LDA gives PtS₂ (P3̄m1, no. 164) a cell volume per atom of 16.4 Å^3/atom. As measured, PtS2 (P-3m1) has a volume of 18.26 Å³/atom (diffraction).
MACE-MPA-0 (machine-learned potential) predicts that HfZrO4 (I41/a) has a cell volume per atom of 11.5 Å^3/atom.
GGA-PBE predicts that DyFeSb3 (P63/mmc) has a cell volume per atom of 25.2 Å^3/atom.
rev-vdW-DF2 gives MoSeTe (P6̄m2, no. 187) (biaxially strained by +1% in the (0001) plane) a cell volume per atom of 23.1 Å^3/atom.
GGA-PBE predicts that NbZrSi₄ (F222, no. 22) (external pressure of 2.5 GPa) has a cell volume per atom of 15.4 Å^3/atom.
GGA-PBEsol predicts that Sn₄C₉Si₃ (P3m1, no. 156) has a cell volume per atom of 12.9 Å^3/atom.
GGA-PBEsol gives TiMoN₂ (P3̄m1, no. 164) (P3̄m1 ordered phase, 62% dissimilar pairs) a cell volume per atom of 9.6 Å^3/atom.
revTPSS gives BaSrNBr (R3m) a cell volume per atom of 27.1 Å^3/atom.